DFT-r2SCAN predicts that TiMnAs (Pnma, No. 62) has a site moments (Ti) of -0.62 μB and a site moments (Mn) of 2.83 μB.
r²SCAN+rVV10 predicts that MnFeTe2 (P-4m2) has a bulk modulus of 20 GPa.
DFT-r2SCAN gives Ba$_2$MgAg$_7$ (P$\bar{4}$m2, No. 115) a quadrupole coupling size (Mg) of 1.54 MHz and a highest NQR line (Mg) of 0.462 MHz.
DFT-r2SCAN predicts that SrGaF$_6$ (Fm$\bar{3}$m, No. 225) has a formation energy of -2.89 eV/atom.
DFT-r2SCAN predicts that Ag$_2$PbBiF$_8$ (P$\bar{1}$, No. 2) has a volume of 15.4 Å³/atom.
DFT-r2SCAN gives BaPtAl$_4$Ge$_2$ (R$\bar{3}$m, No. 166) a reflectance (450 nm) of 44 %, a reflectance (550 nm) of 48 %, a reflectance (633 nm) of 46 % and a reflectance (650 nm) of 44 %.
DFT-r2SCAN predicts that orthorhombic Bi$_2$SiO$_5$ (Cmc2$_1$, No. 36) has a mean Bader charge (Bi) of 2.00 e, a mean Bader charge (Si) of 3.32 e and a mean Bader charge (O) of -1.46 e.
r²SCAN+rVV10 gives ordered In$_{3.5}$Ga$_{0.5}$Bi (C2/c, No. 15) a band centre from the Fermi level (filled shells, Ga 4p) of -3.69 eV, an electrons per atom (filled shells, Bi 6s) of 1.7, a band centre from the Fermi level (filled shells, Bi 6s) of -10.67 eV, an electrons per atom (filled shells, Bi 6p) of 3.1 and a band centre from the Fermi level (filled shells, Bi 6p) of -2.74 eV.
r²SCAN+rVV10 shifted to the HSE06 gap predicts that Na$_3$TmBi$_2$Se$_6$ (C2/m, No. 12) has a refractive index at long wavelengths of 2.86, an electronic permittivity of 8.20, a refractive index at 589 nm of 3.23, a birefringence at long wavelengths of 0.247, a birefringence at 589 nm of 0.391 and an onset of direct absorption at 1 per μm of 2.88 eV.
DFT-r2SCAN gives ZnIn2Ga6 (P2/m) a formation energy of 0.09 eV/atom.
r²SCAN + spin-orbit coupling predicts that KPa(AsO$_4$)$_2$ (P$\bar{3}$m1, No. 164) has a valence spin splitting of 0.00 meV, a valence spin splitting coefficient α of 0.00 eV Å, a conduction spin splitting of 0.00 meV and a conduction spin splitting coefficient α of 0.00 eV Å.
DFT-r2SCAN gives hollandite KIr$_4$O$_8$ (I4/m, No. 87) (remark: metallic, and in good metals electrons carry most of the heat) a bulk over shear modulus of 3.99, a longitudinal sound speed of 4.51 km/s, a transverse sound speed of 1.95 km/s, a mean sound speed of 2.21 km/s, a Debye temperature of 285 K and a minimum lattice thermal conductivity of 0.88 W/(m K).
r²SCAN+rVV10 gives ordered CdTe$_{0.75}$S$_{0.25}$ (Pmn2$_1$, No. 31) an electrons per atom (filled shells, Cd 4d) of 10, a band centre from the valence band top (filled shells, Cd 4d) of -8.21 eV, an electrons per atom (filled shells, Te 5s) of 1.9, a band centre from the valence band top (filled shells, Te 5s) of -10.67 eV, an electrons per atom (filled shells, Te 5p) of 5.1 and a band centre from the valence band top (filled shells, Te 5p) of -1.86 eV.
r²SCAN+rVV10 shifted to the HSE06 gap gives RaSeS$_2$ (P$\bar{4}$2$_1$m, No. 113) a refractive index at 589 nm (across c) of 2.64 and a refractive index at 589 nm (along c) of 2.54.
DFT-r2SCAN predicts that Y$_2$MnPd$_3$Si$_4$ (P$\bar{4}$m2, No. 115) has an electrons per atom (filled shells, Y 4d) of 2.1, a band centre from the Fermi level (filled shells, Y 4d) of -2.70 eV, an electrons per atom (filled shells, Mn 3d) of 5.6, a band centre from the Fermi level (filled shells, Mn 3d) of -3.09 eV, an electrons per atom (filled shells, Pd 4d) of 9.3 and a band centre from the Fermi level (filled shells, Pd 4d) of -4.01 eV.
r²SCAN+U gives NaUBrCl$_4$ (C2/m, No. 12) a hole mass (at 2° from [101]) of 8.2 m_e.
r²SCAN + spin-orbit coupling gives Ba$_2$LaAsO$_6$ (Fm$\bar{3}$m, No. 225) a valence split off energy of 0.018 eV, a valence spin splitting of 0.00 meV, a valence spin splitting coefficient α of 0.00 eV Å, a conduction spin splitting of 0.00 meV and a conduction spin splitting coefficient α of 0.00 eV Å.
r²SCAN+rVV10 predicts that Rb$_2$AcNpSe$_4$ (P2/m, No. 10) has a site moments (Np) of 3.76 μB.
Experiment gives FeIn2S4 (alloy, Fd-3m) a band gap of 1.38 eV (300 K, optical transmission). DFT-HSE06 gives FeIn2S4 (I-42m) a calculated band gap of 2.06 eV.
DFT-r2SCAN predicts that Sc$_8$PtCu$_2$ (C2/m, No. 12) has a plasma frequency of 1.37 eV, a rms Fermi velocity of 1.73 ×10⁵ m/s, a resistivity times mean free path of 48.9 ×10⁻¹⁶ Ω m², a lowest plasma frequency of 1.23 eV, a highest plasma frequency of 1.52 eV and a resistivity times mean free path along best axis of 36.6 ×10⁻¹⁶ Ω m².
DFT-r2SCAN gives ordered Mg$_{0.25}$Zn$_{0.75}$Rh (R$\bar{3}$m, No. 166) a plasma frequency of 6.33 eV, a rms Fermi velocity of 6.65 ×10⁵ m/s, a resistivity times mean free path of 8.51 ×10⁻¹⁶ Ω m², a lowest plasma frequency of 6.19 eV, a highest plasma frequency of 6.40 eV and a resistivity times mean free path along best axis of 8.38 ×10⁻¹⁶ Ω m².
r²SCAN+U gives Cu2SbF8 (C2/m) a states at the Fermi level of 0.16 per eV per atom.
DFT-HSE06 predicts that C$_{12}$H$_{16}$Br$_2$CuN$_4$O$_2$ (P$\bar{1}$, No. 2) has a sizes of the largest moments within atomic spheres (Cu) of 0.65 μB.
r²SCAN+rVV10 gives NdNpO$_2$I$_2$ (P4mm, No. 99) a mean electron effective mass of 5.50 m_e.